First-principles data

[vdW-DF3-opt2] HfNiGe (F-43m): computed band gap = 0.58 eV
[PET-OMat-S+D3(BJ) (machine-learned potential)] AuGaTe₃ (P1̄) (remark: without LO-TO splitting): top zone-centre optical mode = 228 cm⁻¹
[r2SCAN] MnPt₃Ni₈ (P2/m), V_{Pt}⁰ (next to 12 Ni), 24-atom supercell: DOS near EF (about ±0.4 eV) = 0.935 states/eV per atom, spin polarization near the Fermi level = -61.07 %, total magnetic moment per cell = 21.54 μ_B, highest spin magnetic moment among all atomic sites = 3.824 μ_B
[r2SCAN] MnAu₄Ag (P4/mmm), Ni_{Mn}, 1 in every 4 substituted (remark: not the ground state): DOS near EF (about ±0.4 eV) = 0.313 states/eV per atom, spin polarization near the Fermi level = -18.55 %, total magnetic moment per cell = 13.84 μ_B, highest spin magnetic moment among all atomic sites = 4.339 μ_B
[r2SCAN+D3(BJ)] Hf₂VS₄Te₂ (C2/m): mean separation ⟨d⟩ between hafnium and its 3 closest neighbors = 2.449 angstrom
[r2SCAN] Ba5SnGe2 (Fmmm): cell parameter a = 12.35 angstrom, lattice parameter b = 12.35 angstrom, lattice parameter c = 16.88 angstrom
[PBEsol] BaSr3Au2O (Immm): volume per atom = 29.2 Å3/atom
[HSE06] Sr2TiO3F2 (P4/nmm), (100) surface, 9.4 Å film: computed band gap = 4.23 eV [expt.: bulk Sr2TiO3F2 (P4/nmm): band gap 3.36 eV (powder, 295 K, diffuse reflectance)]
[r2SCAN] LaOsGe3 (I4mm), (100) surface, 8.8 Å film: WF = 4.26 eV
[HSE06+D3(BJ)] HfSn₂S₄Se₂ (C2/m), free-standing 2D crystal, 2-layer slab: computed band gap = 1.28 eV
[LDA+SOC] ordered GeSe₀.₅Te₀.₅ (R3m) (remark: doubtful: the gap is so narrow that the bands may be crossed or inverted): computed direct band gap = 0.907 eV
[rSCAN] Al2B4PAs5 (Cm), Sb substituting for As (site 3 of 5), 1 in 15 (remark: doubtful: it includes the strain energy of another functional's geometry): substitutional energy = 0.94 eV
[HISS] Ba₇LaBi₂Se₄ (P1), intermediate pair (remark: doubtful: it includes the strain energy of another functional's geometry): binding energy Eb of the defect pair (negative for attraction) = -0.113 eV
[r2SCAN+D3(BJ)-ATM] YScN₂ (C2), V_{Sc}⁰ (site 3 of 3), 36-atom supercell, elemental reference states: formation energy E_f = 9.51 eV
[PBEsol] Y₃Pt₂Ni (P2₁/m), Sc_{Y} (next to 1 Ni and 6 Pt), 1 in every 12 substituted: substitutional energy = 0.14 eV
[TPSS] WC-type tantalum(III) nitride, Nb_{Ta}, 12.5% Nb substitution: DOS near EF (about ±0.4 eV) = 0.062 states/eV per atom
[HSE06] Ti₂AlSn (P4/mmm), Cᵢ⁰, 32-atom supercell, elemental reference states (remark: doubtful: it includes the strain energy of another functional's geometry): formation energy E_f = -0.40 eV
[r2SCAN] Sr₂Cu₄GaSn₃ (P4̄m2), V_{Sn}⁰ (4-fold site), 30-atom supercell, elemental reference states (remark: doubtful): formation energy E_f = 1.67 eV
[SevenNet-0 (machine-learned potential)] YScSn (P4/nmm): modulus of rigidity (Hill average) = 15.71 GPa, Hill-averaged Young's modulus = 43.77 GPa, elastic stiffness c11 = 76.76 GPa, elastic stiffness c12 = 60.08 GPa, elastic stiffness c13 = 57.56 GPa, elastic stiffness c33 = 120.7 GPa
[PBEsol+SOC] TaCo2 (Fd-3m), As substituting for Co, 1 in 16: DOS near EF (about ±0.4 eV) = 1.294 states/eV per atom, total magnetic moment per cell = 0.010 μ_B, highest spin magnetic moment among all atomic sites = 0.004 μ_B
[HSE06] β-RbCrCl₃ (100), 6.0 Å thick film (remark: not the ground state): highest spin magnetic moment among all atomic sites = 3.628 μ_B
[vdW-DF-C09] Cs2NbBr2I4 (I4/mmm), Bi substituting for Nb, 1 in 4 (remark: doubtful: it includes the strain energy of another functional's geometry): substitutional energy = 0.39 eV
[WC] anatase titanium(IV) oxide, V_{O}⁰, 30-atom supercell (remark: doubtful): total magnetic moment per cell = 0.211 μ_B, highest spin magnetic moment among all atomic sites = 0.058 μ_B
[MS-PBEl] CaMg₅Y₄ (P4/mmm), Y_{Mg}⁰ (site 1 of 3), 40-atom supercell: DOS near EF (about ±0.4 eV) = 1.004 states/eV per atom
[TM] Ru₂ZnO₆ (P4₂/mnm): DOS near EF (about ±0.4 eV) = 0.580 states/eV per atom
[r2SCAN] PbSbO2I (Cmcm): volume per atom = 22.2 Å3/atom
[HSE06] Ag₂PbBr₄ (C2/m) (remark: doubtful: it includes the strain energy of another functional's geometry): enthalpy of formation = -0.75 eV/atom
[LDA] TiAg₂Al₉ (P4/mmm), Ga_{Al} (site 4 of 4), 5.56% Ga substitution: DOS near EF (about ±0.4 eV) = 0.399 states/eV per atom
[PBEsol+DMFT] TiCr2O6 (P-31m): computed band gap = 0.00 eV
[LDA] Ag₂CdSnSe₄ (Pm), Zn_{Cd}, 1 in every 4 substituted: computed HOMO-LUMO gap = 0.000 eV
[LDA] TiSnS₄ (110) (Imma), 10.0 Å thick film: computed direct band gap = 0.763 eV
[HISS] AgCu₂Ga₂ (P4/mbm), Pt_{Cu}, 1 in every 12 substituted: DOS near EF (about ±0.4 eV) = 0.165 states/eV per atom